CrNi15Sb4 (space group P4/mmm, #123) was studied in r2SCAN, where its volume equals 12.3 Å³ per atom.
NdYCl3 (space group C2/m) was studied in r2SCAN+rVV10, where its volume equals 27.0 Å³ per atom.
Within r2SCAN+rVV10, Tl2BiP2S7 (space group C2/c) is found to have a volume of 25.4 Å³ per atom. When it is measured, the volume is 25.30 Å³/atom (175 K, diffraction).
CaY4Pd5 (space group P4/mmm, #123) was studied in r2SCAN, where its volume equals 21.5 Å³ per atom.
Within r2SCAN, Sc2Rh5SiB2 (space group P4/mbm, #127) is found to have a volume of 12.9 Å³ per atom.
CsTcH2Br8 (space group P-1) was studied in r2SCAN+rVV10, where its volume equals 28.0 Å³ per atom.
LuCo3P2 (space group Pmmn) was studied in r2SCAN, where its volume equals 12.5 Å³ per atom.
Within r2SCAN+U, Mg6NiCrO8 (space group P4/mmm, #123) is found to have a volume of 9.4 Å³ per atom.
Sc2CuSn6 (space group Cmmm, #65) was studied in r2SCAN, where its volume equals 23.0 Å³ per atom.
Within r2SCAN, Pr3BiO7 (space group Cmcm, #63) is found to have a volume of 15.6 Å³ per atom.
P2Se (space group C2/m, #12) was studied in r2SCAN+rVV10, where its volume equals 25.6 Å³ per atom.
Ba4AgGe3 (space group Pmm2, #25) was studied in r2SCAN, where its volume equals 34.4 Å³ per atom.
Within r2SCAN, KNpF6 (space group P-31c) is found to have a volume of 20.0 Å³ per atom.
Within r2SCAN+rVV10, Sr6As3O (space group Cmc2_1, #36) is found to have a volume of 32.6 Å³ per atom.
Within r2SCAN, KAg2InF6 (space group P2_1/c, #14) is found to have a volume of 16.0 Å³ per atom.
ZnMnSe2 (space group R3m) was studied in r2SCAN, where its volume equals 23.9 Å³ per atom.
Rb4La3PuSe8 (space group R-3m, #166) was studied in r2SCAN+rVV10, where its volume equals 33.2 Å³ per atom.
Within r2SCAN+rVV10, Cs4La3YS8 (space group R-3m, #166) is found to have a volume of 31.4 Å³ per atom.
Within r2SCAN+U, rutile FeF2 (space group P4_2/mnm, #136) is found to have a volume of 12.3 Å³ per atom. In experiments on it, the volume is 12.16 Å³/atom (diffraction).
Sr(NO2)2·H2O (space group P2_1, #4) was studied in r2SCAN, where its volume equals 12.4 Å³ per atom.
Pd2InAl (space group P4/mmm, #123) was studied in r2SCAN, where its volume equals 15.8 Å³ per atom.
AcUHfO6 (space group P-31c, #163) was studied in r2SCAN+U, where its volume equals 16.2 Å³ per atom.
Ta2WMo2Si3 (space group Ibam, #72) was studied in r2SCAN, where its volume equals 14.9 Å³ per atom.
Ag2F3 (space group R-3c, #167) was studied in r2SCAN, where its volume equals 15.3 Å³ per atom.
RbTiI3 (space group P1, #1) was studied in r2SCAN+U+rVV10, where its volume equals 39.0 Å³ per atom. Measurements on RbTiI3 (P63cm) find a volume of 38.58 Å³/atom (diffraction).
Within r2SCAN+U+rVV10, Cs2MoBrCl5 (space group I4mm) is found to have a volume of 30.4 Å³ per atom.
CsYAuTe3 (space group Cmcm, #63) was studied in r2SCAN+rVV10, where its volume equals 34.7 Å³ per atom.
CoRh5Ir6 (space group Immm, #71) was studied in r2SCAN, where its volume equals 13.8 Å³ per atom.
Cu2ZnSi (space group R3m, #160) was studied in r2SCAN, where its volume equals 12.4 Å³ per atom.
Within r2SCAN+U, ErNiNpO6 (space group P-31c) is found to have a volume of 12.9 Å³ per atom.
Within r2SCAN+U+rVV10, KCo2SbCl8 (space group R-3) is found to have a volume of 26.0 Å³ per atom.
YMn2AlO2(BO3)2 (space group Pc) was studied in r2SCAN+U, where its volume equals 10.8 Å³ per atom.